Task: estimate the HSE06 hybrid DFT result for AuHf$_3$N [Pm$\bar{3}$m] (-2% biaxial strain in the (110) plane).
Answer: DOS within ~0.2 eV of E$_F$ 0.364 states/eV per atom

Q: What does PET-OMat-S (machine-learned potential) give for Ba$_2$InMg$_6$ [P$\bar{3}$m1]?
A: The second-order elastic constant C$_{11}$ is 34.37 GPa, the second-order elastic constant C$_{12}$ is 20.35 GPa, the second-order elastic constant C$_{13}$ is 18.45 GPa, the second-order elastic constant C$_{33}$ is 35.25 GPa and the second-order elastic constant C$_{44}$ is 8.57 GPa.

Q: What does r2SCAN meta-GGA give for AsC$_2$SbSc$_4$ [P$\bar{6}$m2] (+1% biaxial strain in the (11-20) plane)?
A: The a is 3.446 Å, the cell length c is 13.72 Å, the density ρ is 4.760 g/cm³, the average nearest-neighbour interatomic distance is 2.470 Å, the distance from arsenic to the closest atom in its first coordination shell is 2.781 Å and the longest As bond length in the first coordination shell is 2.815 Å.

Task: estimate the HSE06 hybrid DFT result for ordered RuCoSi$_{0.75}$Ge$_{0.25}$ [Pm] (remark: doubtful: it includes the strain energy of another functional's geometry).
Answer: formation energy -0.4 eV/atom

Q: What does r2SCAN meta-GGA give for Ge$_2$IrPtSi$_2$ [R$\bar{3}$m] (+1.2% biaxial strain in the (0001) plane)?
A: The out-of-plane strain ε$_⊥$ for the (0001) orientation is -1.542 %.

Task: estimate the r²SCAN+D3(BJ) result for BiP$_2$SbTe$_6$ [Cm] (-3% biaxial strain in the (100) plane) (remark: doubtful: the gap is so narrow that the bands may be crossed or inverted).
Answer: theoretical minimum direct band gap 0.397 eV

Task: estimate the DD-RSH-CAM result for ordered Cs$_{0.25}$Rb$_{0.25}$K$_{0.5}$Cl [P2/m].
Answer: theoretical energy gap 8.6 eV

Q: What does DFT (PBE) give for Au$_2$Fe$_2$PRh$_3$ [Pbam]?
A: The largest atomic spin magnetic moment is 2.780 μ_B.

Task: estimate the MACE-MPA-0 (machine-learned potential) result for Fe$_3$InSn$_2$ [P6/mmm] (remark: not the ground state).
Answer: softest optical mode frequency at q = 0 (negative if unstable) 51.73 cm⁻¹

Task: estimate the r2SCAN meta-GGA result for As$_2$BaNa$_4$ [R$\bar{3}$m] (+2% biaxial strain in the (10-10) plane).
Answer: orientationally averaged effective hole mass (harmonic average) 0.363 m_0, strain energy E$_s$ 3.736 meV/atom and mean biaxial stress (tension positive) 1.103 GPa

Task: estimate the mBEEF result for fergusonite-type EuO$_4$Ta.
Answer: net magnetization 1.0 μB per atom

Q: What does LAK give for RuS2 [P42/mnm]?
A: The mean atomic volume is 18 Å³ per atom.
In the lab, RuS2 (Pa-3) shows a volume of 14.72 Å³/atom (diffraction).

Q: What does MACE-MPA-0 (machine-learned potential) give for Co$_6$FeNi$_2$ [Immm] (remark: without LO-TO splitting)?
A: The top zone-centre optical mode is 241 cm⁻¹.

Q: What does HSE06@PBE give for a sheet of Ge2SSe?
A: The theoretical minimum direct band gap is 1.505 eV.

Q: What does r2SCAN meta-GGA give for chalcopyrite MgP$_2$Si (-0.5% uniaxial strain along [100])?
A: The mean atomic volume is 21 Å³ per atom.
Experimentally, unstrained MgP2Si (I-42d) has a volume of 20.65 Å³/atom (diffraction).

Task: estimate the DFT (PBEsol) result for Bi$_2$Hf$_6$Sn [P$\bar{6}$2c].
Answer: DOS within ~0.4 eV of E$_F$ 0.694 states/eV per atom, G$_{VRH}$ 25.18 GPa, VRH Young's modulus 70.55 GPa, maximum zone-centre vibrational frequency of the computational cell 208.6 cm⁻¹, Poisson's ratio (Hill) 0.401 and polycrystalline longitudinal sound velocity 3.381 km/s

Task: estimate the TM result for MgPd$_2$Ta [Cmmm].
Answer: DOS within ~0.2 eV of E$_F$ 0.658 states/eV per atom

Task: estimate the DFT (PBEsol) result for LiRhSi$_2$ [P4/nmm] (remark: doubtful: the cell is unstable against strain in DFT).
Answer: second-order elastic constant C$_{11}$ 98.73 GPa, second-order elastic constant C$_{12}$ 124.7 GPa, second-order elastic constant C$_{13}$ 67.45 GPa, second-order elastic constant C$_{33}$ 257.4 GPa and second-order elastic constant C$_{44}$ 34.54 GPa

Q: What does PBEsol+DMFT give for Co$_2$HfSi$_2$ [I4/mmm] (+1% uniaxial strain along [110])?
A: The largest persistent d-electron local moment in the paramagnet is 0.139 μ_B, the largest instantaneous d-electron local moment is 1.349 μ_B and the m*/m$_{band}$ is 1.255.

Task: estimate the r2SCAN meta-GGA result for Bi$_2$PbS$_4$ [Cmcm].
Answer: strong-absorption onset (α = 10 μm⁻¹) 1.887 eV, power reflection coefficient at 589 nm 45.06 %, index of refraction n for 589 nm light 4.923, index of refraction n for 193 nm light 0.971 and k at 193 nm 1.803

Q: What does MACE-MPA-0 (machine-learned potential) give for AgCo$_9$Cu$_2$ [P$\bar{1}$] (P-1 order with 50% unlike pairs)?
A: The formation energy is 0.2 eV/atom.

Task: estimate the r2SCAN meta-GGA result for HfMn$_4$W [P$\bar{3}$m1] (remark: doubtful: a missing or small moment may come from starting with too little spin, or none).
Answer: formation energy 0.1 eV/atom

Task: estimate the PBE0 result for Cd$_5$HgS$_5$Te [P3m1] (remark: doubtful: the result may owe much to the strain of another method's geometry).
Answer: theoretical energy gap 1.0 eV

Q: What does r2SCAN meta-GGA give for CaCoGa$_6$ [P4/mmm]?
A: The mean atomic volume is 18 Å³ per atom.